Calculations on Cl6 Cs1 Li1 Sn1 (P312, #149) with PBEsol+D3(BJ) yield an E_form of -1.6 eV atom⁻¹.
As measured, unstrained Si3N4 (P63/m) has a highest zone-centre phonon of 1047 cm⁻¹ (Raman). With MACE-MPA-0 (machine-learned potential), we obtain for gamma-Si3N4 (Fd-3m) (+1% biaxial strain in the (111) plane) (remark: without LO-TO splitting) a top zone-centre optical mode of 919 cm-1.
Calculations on Ti3Ru (Cmcm) with LDA (VWN) (remark: doubtful: it includes the strain energy of another functional's geometry) yield a relative energy vs. the Immm polymorph of 36.99 meV per atom.
Calculations on As1 P1 Sn1 Zn1 (I2₁2₁2₁, #24) with DFT (r2SCAN) yield a conduction-band effective mass of 0.06 m₀.
Calculations on B6 Mo1 Sc2 (P6/mmm, #191) with DFT (r2SCAN) yield an electron-phonon resistivity at 300 K of 14 micro-ohm cm.
With DFT (r2SCAN), we obtain for Cu1 K1 S1 (Cmcm, #63) a mass per unit volume of 3.472 g/cm^3, a mean nearest-neighbor separation of 2.622 angstrom, a lattice parameter along the a axis of 3.959 angstrom, a b-axis lattice constant of 6.857 angstrom, a cell parameter along the c axis of 9.492 angstrom and an average K-site bond length (2 nearest neighbors) of 3.295 angstrom.
With hybrid DFT (HSE06), we obtain for Cs4 Li2 Na2 Se3 Te1 (Fmm2, #42) (at p = 4.5 GPa) a cell volume per atom of 28 Å^3/atom.
Calculations on Cd3 Se1 Te5 Zn3 (P3m1, #156) (at p = 1.5 GPa) with DFT (r2SCAN) yield a lowest optical phonon frequency at Γ (imaginary shown as negative) of 18.65 cm-1.
Calculations on K2TlPBr6 (R-3) with DFT (PBEsol) yield an E_form of -1.1 eV atom⁻¹.
With r2SCAN+D3(BJ), we obtain for Ga3 Se2 Te1 (Cm, #8) a conduction-band effective mass of 0.31 m₀.
In the lab, Fe1 Sb2 (orthorhombic Pnnm) shows a highest zone-centre phonon of 269 cm⁻¹ (single crystal, 295 K, polarized infrared reflectance). With DFT (r2SCAN), we obtain for Fe1 Sb2 (I4/mcm, #140) (remark: doubtful; without LO-TO splitting) a top zone-centre optical mode of 144 cm-1.
Calculations on Se3 Te1 W1 Zr1 (P3m1, #156) with r2SCAN+rVV10 yield a cell volume per atom of 24 Å^3/atom.